Compound & Symmetry & System & experiment & Method & Remark & Ionization potential [eV] \\
\hline
TaNO & I41md & (100) surface, 7.8 Å film & - & vdW-DF2 & - & 6.68 \\
orthorhombic BaMgS₂ & Pnma & (100) facet, 10.7 Å film & - & GGA-PBEsol & - & 5.15 \\
α-OsP₄ & - & (010) facet, 14.0 Å film & - & r2SCAN+SOC & - & 5.57 \\
tetragonal BeCdO₂ & I4̄2d & (110) facet, 6.5 Å film & - & r2SCAN+rVV10 & - & 6.02 \\
Ga3N2P & C2 & (100) surface, 15.2 Å film & - & OFR2 & - & 5.48 \\
rhombohedral GaAl₃BAs₅ & R3m & (112̄0) facet, 5.8 Å film & - & r2SCAN+D4 & - & 4.90 \\
triclinic InAlSe₂ & P1̄ & (010) facet, 10.1 Å film & - & TM & - & 5.06 \\
triclinic BaSn₂Te₃ & P1̄ & (010) facet, 14.0 Å film & - & LDA & - & 5.53 \\
orthorhombic Zn₂TaN₃ & Cmc2₁ & (100) facet, 14.6 Å film & - & SCAN+rVV10 & - & 5.75 \\
monoclinic ScPb₂BiO₆ & P2₁/c & (010) facet, 8.8 Å film & - & HSE & - & 6.53 \\
KCuO₂ & - & (100)-cut slab, about 9 Å thick, with Cs for the outermost K & - & GGA-PBEsol & - & 3.31 \\
CdSe & Pmmn & (100) surface, 4.3 Å film & CdSe (phase not stated): ionisation energy = 6.62 eV (photothreshold) & HSE & - & 6.46 \\
orthorhombic MgCd₂SSe₂ & Immm & (100) facet, 7.8 Å film & - & TPSS & - & 5.19 \\
monoclinic SnI₂ & C2/m & two-dimensional crystal, 1 layer & SnI2 (C2/m): ionisation energy = 5.64 eV (film, UPS) & LDA & - & 6.14 \\
ZrP₂O₆F₂ & - & H substitutional on F in a sheet, 1 in 6 & - & GGA-PBEsol & doubtful & 7.48 \\
tetragonal GeSi₃ & I4̄2d & (110) facet, 3.9 Å film, hydrogen-capped & - & LDA & - & 5.15 \\
monoclinic PbSnSSe & Pm & two-dimensional crystal, 1 layer & - & rVV10 & doubtful & 5.07 \\
monoclinic K₂HgCl₄ & C2/m & (001) facet, 13.8 Å film & - & GGA-PBEsol & - & 5.84 \\
monoclinic Cs₂Li₃Br₅ & C2/m & (010) facet, 6.5 Å film & - & GGA-PBEsol & - & 5.66 \\
SiS2 & Pna21 & (110) surface, 13.9 Å film & - & LDA & - & 6.42 \\
monoclinic Sb₂Te₅ & C2/m & two-dimensional crystal, 1 layer & - & LDA & - & 5.42 \\
diamond cubic Si & - & (311) facet, 6.6 Å film, hydrogen-capped & - & LAK & - & 5.51 \\
monoclinic Pb₄CdTe₅ & C2/m & (100) facet, 15.4 Å film & - & GGA-PBEsol & - & 4.43 \\
KLiS & P4/nmm & (100) surface, 12.8 Å film & - & HSE & - & 4.65 \\
Pt3Se4Te2 & - & sheet & - & GGA-PBEsol & doubtful & 5.03 \\
tetragonal Rb₂TeO₂F₄ & I4/m & (101) facet, 20.4 Å film & - & r2SCAN+D4 & - & 6.64 \\
trigonal Na₂ThF₆ & P321 & (101̄0) facet, 20.7 Å film & - & GGA-PBEsol & - & 7.87 \\
SnSSe & C2/m & sheet, 1 layer & - & r2SCAN+D3(BJ) & - & 6.48 \\
Ge3C2 & Imm2 & (110) surface, 11.4 Å film & - & LDA & - & 4.61 \\
trigonal RbMgSbBr₆ & P312 & (112̄0) facet, 3.5 Å film & - & r²SCAN & doubtful: the cell's symmetry or starting geometry may have kept it from a lower structure & 6.62 \\
MgSb₂F₈ & - & neutral F vacancy (site 3 of 3) in a sheet, 33-atom cell & - & r²SCAN & doubtful & 5.02 \\
monoclinic CuAsF₅ & C2/c & two-dimensional crystal, 1 layer & - & r2SCAN+D3(BJ) & not the ground state & 8.37 \\